Task: estimate the PET-MAD-S 1.6 (machine-learned potential) result for GeSi3O8 (space group C2/m) (+1.5% biaxial strain in the (100) plane).
Answer: strain energy 6.390 meV atom⁻¹ and half-trace of the in-plane stress tensor (compression negative) 8.265 GPa

Q: What does MACE-MPA-0 (machine-learned potential) give for ordered Ta₀.₅Nb₀.₅MoAl₆ (space group #47) ([100] axis strained uniaxially by -1.2%)?
A: The strain energy is 0.854 meV atom⁻¹ and the longitudinal stress in uniaxial tension (+) or compression (−) is -1.510 GPa.

Q: What does LAK give for PtSeTe (space group P3m1) (at 3 GPa)?
A: The density of states at the Fermi energy is 0.291 states/eV per atom.

Task: estimate the r²SCAN result for GeBi₂S₂Te₂ (space group #8) (at 4 GPa) (remark: doubtful).
Answer: unit-cell edge length a 12.79 Å

Task: estimate the HSE06 result for MgZnO2 (space group P3m1).
Answer: theoretical smallest valence-to-conduction band gap at the same k-point 3.410 eV
Experimentally, MgZnO2 (alloy, P63mc) has a band gap of 4.5 eV (film).

Q: What does MACE-MPA-0 (machine-learned potential) give for ordered Sn₀.₅Si₀.₅O₂ (space group #9) (applied [010]–[001] shear of +1.8%)?
A: The strain energy is 0.336 meV atom⁻¹ and the τ is 0.323 GPa.

Q: What does r²SCAN give for cobalt (space group #225) (at 20 GPa)?
A: The average volume per atom is 10.0 Å³/atom.
Experiment gives Co (Fm-3m) at ambient pressure a volume of 11.13 Å³/atom (291 K, diffraction).

Q: What does PBE+D3 give for 3R beta-CuCNS?
A: The hole effective mass (harmonic mean over directions) is 0.674 m_0.

Q: What does GGA-PBEsol give for defect chalcopyrite Al₂HgSe₄ (space group #82) ((110) in-plane biaxial strain of -1.5%)?
A: The cell length c is 10.62 Å, the D_calc is 5.445 g/cm3, the nearest-neighbor distance averaged over all atoms is 2.434 Å, the shortest Se nearest-neighbour distance is 2.395 Å, the maximum first-shell bond length around selenium is 2.653 Å and the strain perpendicular to the (110) plane is 1.072 %.
In the lab, Al2HgSe4 (spinel, Fd-3m) shows a density of 6.06 g/cm³ (metastable high-pressure phase, X-ray density). In the lab, unstrained Al2HgSe4 (I-4) shows a = 5.7, c = 10.7 Å.

Q: What does r²SCAN give for Ruddlesden–Popper Fe₂Sr₃O₅F₂?
A: The largest on-site spin moment is 3.900 μ_B.

Task: estimate the HSE06@PBE result for an ultrathin sheet of germanium selenide (-0.8% in-plane biaxial strain).
Answer: EA 3.08 eV

Q: What does GGA-PBEsol give for an ultrathin sheet of boron nitride (+2% in-plane biaxial strain) (remark: without LO-TO splitting)?
A: The highest optical phonon frequency at Γ is 1252 cm^-1.

Task: estimate the GGA-PBE result for AlIn₂Y₃N₆ (space group #99) (remark: doubtful).
Answer: hole effective mass (harmonic mean over directions) 0.854 m_0

Q: What does RPBE give for cubic barium zirconate ([111] axis strained uniaxially by -1%)?
A: The strain energy is 1.131 meV atom⁻¹ and the longitudinal stress in uniaxial tension (+) or compression (−) is -2.111 GPa.

Q: What does PBE+U give for GaFeLiF₆ (space group #150)?
A: The net spin moment is 0.44 μB/atom.

Q: What does r²SCAN give for Zr₂ScKO₆ (space group #38)?
A: The conduction-band effective mass is 1.63 m_0.